Computed values

In the lab, TiSe2 (P-3m1) shows a volume of 21.80 Å³/atom (diffraction). With r²SCAN+rVV10, we obtain for TiSe2 in Fd-3m a V/N of 22.1 Å3/atom.
With EAM (force field), we obtain for Ag2Cu in P4/nmm (remark: without LO-TO splitting) a top zone-centre optical mode of 214 1/cm.
Calculations on CuSnO2 in P63/mmc with BLYP yield an average DOS within approximately ±0.2 eV of the Fermi level of 0.448 states/eV per atom, a spin polarisation in the vicinity of the Fermi level of -59.25 % and a largest atomic spin magnetic moment of 0.642 Bohr magnetons.
Calculations on SrPbSe2 in P4/mmm with AFQMC yield an E_coh per atom of 4.055 eV atom⁻¹.
With PBEsol, we obtain for InGaP2O8 in C2 a lowest optical phonon frequency at Γ (imaginary shown as negative) of 61.18 1/cm.
Calculations on CaMgLaGa in F-43m with OFR2 yield a calculated E_gap of 0.00 eV.
Calculations on YScTi in I4mm with SevenNet-l3i5 (machine-learned potential) yield a formation energy per atom of 0.16 eV atom⁻¹.
With r²SCAN, we obtain for K2MgGeSe4 in I-42m (+3.6% biaxial strain parallel to (110)) a calculated E_gap of 2.26 eV.